Ga3Al5Sb8 (R3m)
functional: PET-MAD-S 1.6+D3(BJ) (machine-learned potential)
formation energy: -0.22 eV/atom

Y4BSeS2 (Cmmm)
functional: DFT-HSE06
formation energy: -1.81 eV/atom

Ag2SiSTe2 (Cmc2_1)
functional: DFT-HSE06
formation energy: -0.22 eV/atom

K5AuP2 (R-3m)
functional: mBEEF
remark: doubtful: it includes the strain energy of another functional's geometry
formation energy: -0.48 eV/atom

La4Zn4Si3Ge (Imm2)
functional: PET-OMAD-S (machine-learned potential)
formation energy: -0.64 eV/atom

NbWMo2Si2Ge6 (Imm2)
functional: DFT (LDA)
formation energy: -0.29 eV/atom

Pd2SeS3 (Pc)
functional: r²SCAN+rVV10
formation energy: -0.38 eV/atom

Zn3Cd3Sn5GeAs12 (P1)
functional: DFT-PBEsol
formation energy: -0.10 eV/atom

V5CoPt4 (P4/mmm)
functional: DFT-r2SCAN
formation energy: -0.49 eV/atom

Ga2SeS (R3m), sheet, 1 layer
functional: r²SCAN+D3(BJ)
formation energy: -0.69 eV/atom

BaCaZnAs2 (Cmc21)
functional: DFT-PBEsol
formation energy: -0.99 eV/atom

HfTaSe (P4/nmm)
functional: HSE06+D3(BJ)
remark: doubtful: it includes the strain energy of another functional's geometry
formation energy: -0.90 eV/atom

Au3Cu8 (C2/m)
functional: optPBE-vdW
remark: doubtful: it includes the strain energy of another functional's geometry
formation energy: -0.02 eV/atom

fluorite NpO2
functional: MACE-MPA-0 (machine-learned potential)
formation energy: -3.32 eV/atom
experiment: formation enthalpy = -3.726 eV per atom (at 298 K)

Ir5RhCo8 (C2)
functional: DFT-r2SCAN
remark: doubtful
formation energy: 0.05 eV/atom

MgMoN2 (P6_3/mmc)
functional: DFT-PBEsol
formation energy: -1.04 eV/atom

RbMgMnCl6 (C2)
functional: r²SCAN+rVV10
formation energy: -1.89 eV/atom

Mg3PtAu2 (P4/mmm)
functional: DFT (LDA)
remark: doubtful: it includes the strain energy of another functional's geometry
formation energy: -0.70 eV/atom

Rh5Ge2Si (Pbam)
functional: PET-OMat-S (machine-learned potential)
formation energy: -0.58 eV/atom

RbKSb2S4 (C2)
functional: DFT-HSE06
formation energy: -0.80 eV/atom

TiCrC (R3m)
functional: WC
remark: doubtful: it includes the strain energy of another functional's geometry
formation energy: -0.39 eV/atom

Rb2AsOF5 (I4mm)
functional: DFT-HSE06
formation energy: -2.44 eV/atom

Lu2O2Se (P63/mmc)
functional: SCAN+rVV10
remark: doubtful: it includes the strain energy of another functional's geometry
formation energy: -3.39 eV/atom

MgAlGaO4 (Imma)
functional: DFT-PBEsol
formation energy: -2.66 eV/atom